Calculated properties

Calculations on manganese thiophosphate (#12) with TASK yield a total magnetic moment per atom of 0.0 μ_B/atom. Calculations on HfTaC₂ (#123) with DFT-r2SCAN yield a bulk elastic modulus of 297 GPa. With DFT-PBE, we obtain for CsCl-type IrAl a polycrystalline Poisson's ratio ν (Hill average) of 0.319, a speed of sound (longitudinal, polycrystalline) of 5.145 km s⁻¹, a polycrystalline shear wave velocity of 2.650 km s⁻¹ and a Debye temperature ΘD from the average sound velocity of 369.4 K. With DFT-PBE, we obtain for Mn₂STe (#8) (on the lattice of Cd2STe) (remark: doubtful) an electron effective mass of 2.58 m0. Calculations on Ta₅NbN₃ (#8) with DFT-PBEsol yield a density of states within about 0.2 eV of the Fermi energy of 0.363 states/eV per atom. With DFT-PBEsol, we obtain for 3C-carborundum (#216) (+1.5% biaxial strain in the (110) plane) an E(ε) − E(0) of 7.885 meV atom⁻¹ and a mean in-plane stress (negative in compression) of 8.018 GPa. With MACE-MPA-0+D3(BJ) (machine-learned potential), we obtain for YSc2N3 (P-3m1) (-0.8% biaxial strain in the (0001) plane) a V/N of 12 Å^3/atom. With DFT-PBEsol, we obtain for CuPt-ordered InGaSb2 (R3m) (-1.5% biaxial strain in the (0001) plane) a unit cell dimension a of 4.400 Å, a lattice constant c of 22.13 Å, a ρ_calc of 5.748 g/cm3, an average nearest-neighbor distance of 2.680 Å, a minimum first-shell distance around In of 2.758 Å and a maximum distance from In to its first-shell neighbors of 2.814 Å. With DFT (LDA), we obtain for AgAu₂Sn (#216) (on the lattice of AgCu2Sn) a density of states within about 0.2 eV of the Fermi energy of 0.207 states/eV per atom and a Fermi velocity averaged over the Fermi surface of 11.58 10⁵ m/s. With DFT-PBE, we obtain for PtNi₃Ge₄ (#6) (-0.5% biaxial strain in the (100) plane) a unit cell dimension a of 5.495 Å, a b of 3.547 Å, a lattice constant c of 5.946 Å, a ρ_calc of 9.481 g/cm3, an average nearest-neighbor distance of 2.392 Å and a minimum first-shell distance around Pt of 2.455 Å. With DFT-PBEsol, we obtain for TiNbO4 (I-4m2) (+1.5% uniaxial strain along [001]) a V/N of 12 Å^3/atom. Calculations on AlCu (#187) (+1.6% biaxial strain in the (0001) plane) with vdW-DF2 yield a lowest q = 0 optical phonon frequency ν_opt (minus sign if imaginary) of 156.9 cm⁻¹. Calculations on orthorhombic magnesium silicon nitride (+2.4% uniaxial strain along [010]) with HSE03 yield a calculated minimum direct energy gap of 5.583 eV. When MgSiN2 (Pna21) is measured, the smallest direct gap is 6.35 eV (film, optical transmittance). With DFT-PBEsol, we obtain for CuCr₂S₂Te₂ (#8) (-2.25% biaxial strain in the (100) plane) a V/N of 19 Å^3/atom. With DFT-PBE, we obtain for L10 NiZn (+3% biaxial strain in the (001) plane) (remark: without LO-TO splitting) a maximum zone-center phonon frequency (no LO-TO splitting) of 239 cm⁻¹. With DFT (LDA), we obtain for magnesium germanium nitride (#156) (remark: doubtful) a lowest q = 0 optical phonon frequency ν_opt (minus sign if imaginary) of 163.8 cm⁻¹. Calculations on Sc₂AlN₃ (#71) (-1.5% biaxial strain in the (001) plane) with CHGNet 0.3.0+D3(BJ) (machine-learned potential) yield a lowest q = 0 optical phonon frequency ν_opt (minus sign if imaginary) of 177.4 cm⁻¹. Calculations on YTi₄Cu₃O₁₂ (#204) (+1.6% uniaxial strain along [111]) with DFT-HSE06 yield a total magnetic moment per atom of 0.1 μ_B/atom. Calculations on Cd₂Zn₃S₄Se (#160) (-1.2% biaxial strain in the (0001) plane) with SCAN yield a calculated band gap Eg of 1.2 eV. Calculations on Sn₃CGe₂ (#119) with optB88-vdW (remark: doubtful: it includes the strain energy of another functional's geometry) yield an E_form of 0.4 eV per atom. With DFT-PBEsol, we obtain for a sheet of Hf3VS8 a total magnetic moment per atom of 0.1 μ_B/atom. Calculations on CaMgFeH6 (F-43m) (-0.75% biaxial strain in the (110) plane) with DFT (LDA) yield a V/N of 8 Å^3/atom. With MACE-MPA-0 (machine-learned potential), we obtain for silicon dioxide (#182) (at 2 GPa) a lowest q = 0 optical phonon frequency ν_opt (minus sign if imaginary) of -34.50 cm⁻¹. Calculations on YAgGe (#189) (-1% uniaxial strain along [11-20]) with DFT-r2SCAN yield an E(ε) − E(0) of 0.909 meV atom⁻¹ and a uniaxial stress (tension positive) of -1.352 GPa. Calculations on ZnAl (#166) (+2% biaxial strain in the (0001) plane) with DFT-PBE yield a strain along the (0001) plane normal of -1.950 %. Calculations on a sheet of CdH2O2 with MS2 yield an electron affinity χ of 2.0 eV. Calculations on cubic aluminium phosphide (-0.8% uniaxial strain along [110]) with DFT-r2SCAN yield an E(ε) − E(0) of 0.565 meV atom⁻¹ and a uniaxial stress (tension positive) of -1.108 GPa. Calculations on Hf₂ZrS₆ (#12) with DFT-PBEsol yield a calculated band gap Eg of 0.7 eV. Calculations on CsCl-type IrGa (#221) with PET-OMat-S (machine-learned potential) yield an E_form of -0.4 eV per atom. When it is measured, the formation enthalpy is -86.6 kJ/mol (298 K, direct synthesis calorimetry). Calculations on Y2NiMnO6 (P-6m2) with DFT-r2SCAN yield a calculated band gap Eg of 0.0 eV. In the lab, Y2NiMnO6 (P21/c) shows an optical gap of 1.68 eV (assuming direct allowed transitions, at an unstated temperature, from a Tauc plot of absorption, on a polycrystal with some impurity phases). With DFT-PBE, we obtain for B₂S₂Te (#109) a bulk elastic modulus of 67 GPa. With RPBE, we obtain for TaNb₂AsO₁₀ (#6) a calculated band gap Eg of 1.0 eV.